At the r2SCAN level, Hf$_{4}$NbC$_{5}$ (space group #87) shows an energy of formation of -1.07 eV per atom.
At the r2SCAN+D4 level, a neutral Cd vacancy in MgCdZn2O4 (space group Cmmm) (32-atom cell, from the pure elements) shows a defect formation energy of 4.49 eV.
At the r2SCANh level, Au substituting for Se in beta-InSe (space group P63/mmc) (1 in 16) (remark: doubtful) shows a calculated widest gap near the Fermi level of 0.826 eV, a net spin moment of the cell of 0.500 μB and a largest spin moment on one atom of 0.053 μB. In experiments on undoped InSe (P63/mmc), the band gap is 1.28 eV.
At the PBEsol level, a neutral Ir vacancy in Rb4IrO4 (space group C2/m) (36-atom cell) shows a net spin moment of the cell of 9 μB and a largest spin moment on one atom of 0.953 μB.